According to r2SCAN meta-GGA, GaSr4Si3 [Amm2] has a shear modulus G of 34 GPa and a Young modulus of 80 GPa.
According to r2SCAN meta-GGA, Sc2MnO4(311) surface [Fd-3m] has a surface energy of 1.50 J/m^2.
At the HISS level, ilmenite-type NaNbO3 [R-3] shows a theoretical E_g (HISS) of 6.46 eV and a theoretical HISS minimum direct gap minus fundamental gap of 0.00 eV. As measured, NaNbO3 (Pbcm) has a band gap of 3.78 eV (295 K, spectroscopic ellipsometry).
According to r2SCAN meta-GGA, Pd4Si [I4/m] has a v_F (rms) of 6.06 10⁵ m/s, an a-axis plasma energy ħω_p of 5.76 eV, an unscreened plasma frequency along b of 5.76 eV and a Drude plasma frequency for E ∥ c of 5.26 eV.